Q: What does BEEF-vdW give for zinc-blende AlAs in F-43m?
A: The elastic constant C33 is 104 GPa, the elastic constant C44 is 52.7 GPa and the elastic constant C66 is 52.7 GPa.
Measurements on it find a C44 of 59.5 GPa (zinc blende, 300 K).

Task: estimate the RPBE result for MgZn2-type ScFe₂.
Answer: spin moment of Sc 0.48 μB and spin moment of Fe 1.96 μB

Q: What does r2SCAN+D4 give for gallium monoarsenide?
A: The static permittivity is 13.3.
Experimentally, GaAs (F-43m) has a static permittivity of 13.2 (zincblende, 300 K).

Task: estimate the r2SCAN+D4 result for TaMn₂ in P6₃/mmc (remark: in its own antiferromagnetic order).
Answer: net moment 0.00 μB per atom

Q: What does r²SCAN give for aluminum trihydride in R-3c?
A: The energy of formation is -0.07 eV per atom.
When AlH3 (R-3c) is measured, the formation enthalpy is -12 kJ/mol, or -0.031 eV/atom (298 K, calorimetry).

Task: estimate the r2SCAN0 result for zirconium triselenide in P2₁/m.
Answer: calculated band gap 2.20 eV
Experiment gives it a band gap of 1.1 eV (single crystal, 295 K, optical absorption).

Q: What does HSE give for YAg in Pm-3m?
A: The volume is 24.2 Å³ per atom.
In the lab, it shows a volume of 23.70 Å³/atom (diffraction).

Q: What does B3LYP give for EuMg₂Sb₂ in P-3m1 (remark: in its own antiferromagnetic order)?
A: The net moment is 0.00 μB per atom.
In the lab, it shows a saturation moment per atom of 1.4 μB (trigonal CaAl2Si2-type, single crystal, in a saturating field, 1.8 K, isothermal magnetization up to 5.5 T).

Q: What does rVV10 give for erbium monosilicide in Cmcm?
A: The lattice constant a is 4.248 Å, the lattice constant b is 10.465 Å and the lattice constant c is 3.814 Å.
In experiments on ErSi (Cmcm), a = 4.195, b = 10.353, c = 3.779 Å (diffraction, on the paper's own axes).

Task: estimate the r2SCANh result for W10O29 in P2/m.
Answer: energy of formation -2.26 eV per atom
Measurements on it find a formation enthalpy of -16200 kJ/mol for W20O58 (monoclinic).

Q: What does BLYP give for Tl₃TaS₄ in I-43m?
A: The lattice constant a is 8.102 Å.
When Tl3TaS4 (I-43m) is measured, a = 7.67 Å (diffraction).

Task: estimate the BLYP result for orthorhombic terbium manganite (remark: the highest polar mode's).
Answer: TO phonon at Γ 532 cm⁻¹